Task: estimate the DFT-LDA result for the neutral Cu interstitial in mercuric bromide in P-3m1 (27-atom host supercell, Br-rich regime) (remark: doubtful: it includes the strain energy of another functional's geometry).
Answer: formation energy 1.0 eV

Q: What does r2SCAN+rVV10 give for Ca2Cu3 in P-3m1?
A: The volume is 23 Å^3/atom.

Q: What does DFT (r2SCAN) give for the (001) facet of IrCo in Pnma (10.3 Å thin film)?
A: The surface energy γ is 2.6 J/m2.

Q: What does hybrid DFT (HSE06) give for the (100) facet of V5Al in Cmmm (4.3 Å thin film)?
A: The work function is 4.8 eV.

Task: estimate the DFT (r2SCAN) result for neutral antisite Nb on the Si sublattice in NbNi2Si2 in I4/mmm (25-atom supercell).
Answer: electronic density of states near the Fermi level (within about 0.4 eV) 0.495 states/eV per atom

Task: estimate the WC result for the (110) surface of La2PAs in P4/mmm (12.1 Å film) (remark: doubtful: it includes the strain energy of another functional's geometry).
Answer: surface energy γ 0.7 J/m2

Q: What does DFT (r2SCAN) give for CsK3H4S2Se2 in P1?
A: The average electron effective mass is 0.40 m0.

Task: estimate the DFT (PBEsol) result for the (10-10) facet of magnesium silicide in P-62m (12.2 Å thin film).
Answer: calculated energy gap 0.0 eV
Measurements on bulk Mg2Si (Fm-3m) find a band gap of 0.77 eV (extrapolated to 0 K).